Crystal  Symmetry  System  Method  Remark  Result  experimental value
AlCoIrNb  No. 99  -  SevenNet-0 (machine-learned potential)  without LO-TO splitting  top zone-centre optical mode 324 1/cm  -
Co2Ni3Pd  No. 156  -4.5% isotropic strain within the (0001) plane  DFT (PBEsol)  -  D(E) averaged from about 0.2 eV below to about 0.2 eV above EF 1.102 states/eV per atom; spin polarization near EF -69.87 %; largest on-site spin moment 1.696 μB; direction-averaged in-plane stress σip (positive for tension) -28.01 GPa  -
NiPtRu2  No. 187  -  DFT (PBE)  -  (ρλ)_ab 6.362 10⁻¹⁶ Ω m²; out-of-plane (c-axis) ρλ product 7.753 10⁻¹⁶ Ω m²  -
FH3Na4  No. 221  [110] axis strained uniaxially by +1%  DFT (PBEsol)  -  electron band mass 0.46 mₑ  -
MoTi  No. 221  -  DFT (PBEsol)  -  mean atomic volume 15.3 Å^3/atom  -
Si2Th3  No. 127  constrained to the Th3Ge2 lattice  DFT (r2SCAN)  -  average distance from each atom to its closest neighbor 2.921 angstrom; average distance from the Si site to its first coordination shell 2.555 angstrom  -
1T-TiSe2  P-3m1  +1.6% biaxial strain in the (0001) plane  DFT (LDA)  -  D(E) averaged from about 0.2 eV below to about 0.2 eV above EF 0.316 states/eV per atom; ⟨vF⟩ 3.619 10⁵ m/s; energy difference ΔE with respect to the unstrained lattice 4.639 meV per atom; direction-averaged in-plane stress σip (positive for tension) 2.278 GPa  -
Al2As3Ga2Sb  No. 42  sheared by +3.6% between the [001] and [010] axes  DFT (PBEsol)  -  direction-averaged hole mass mh (harmonic mean) 0.129 mₑ; energy difference ΔE with respect to the unstrained lattice 4.677 meV per atom; shear stress 1.706 GPa  -
Al5As5In2P2  No. 160  -  DFT (PBEsol)  doubtful: it includes the strain energy of another functional's geometry  enthalpy of formation -0.37 eV per atom  -
CdMg2O3  No. 71  -3% isotropic strain within the (001) plane  DFT (PBEsol)  -  lattice parameter a 2.993 angstrom; b lattice parameter 4.314 angstrom; c-axis lattice parameter 9.582 angstrom; calculated density 5.611 g/cm³; average distance from each atom to its closest neighbor 2.082 angstrom; shortest Cd–X distance (X in the first shell) 2.157 angstrom  -
Bi3SbSe6  -  2D sheet, εyy = +2%, other strain components zero, y in-plane and ⊥ shortest lattice vector  DFT (PBEsol)  -  average distance from each atom to its closest neighbor 2.851 angstrom; geometric thickness (center to center of the outermost atoms) 6.889 angstrom; shortest Se–X distance (X in the first shell) 2.740 angstrom; longest Se bond length in the first coordination shell 3.094 angstrom  -
MoV2  Fd-3m  -  PET-OMAD-S (machine-learned potential)  -  enthalpy of formation 0.00 eV per atom  -
BaBiI8La  No. 5  -  DFT (LDA)  -  calculated minimum vertical band gap 1.218 eV  -
N8O6ScSi6Y3  No. 8  -  DFT (PBEsol)  -  shortest Y–X distance (X in the first shell) 2.331 angstrom; longest Y bond length in the first coordination shell 2.920 angstrom  -
CsO  Immm  -  DFT (PBEsol)  without LO-TO splitting  top zone-centre optical mode 837 1/cm  highest zone-centre phonon = 742.5 cm⁻¹ (powder, Raman)
niobium diarsenide  No. 205  -  DFT (PBEsol)  -  calculated density 6.472 g/cm³; average distance from each atom to its closest neighbor 2.572 angstrom; lattice parameter a 6.292 angstrom; minimum distance from Nb to any other atom 2.626 angstrom  NbAs2 (monoclinic, C2/m): density = 7.41 g/cm³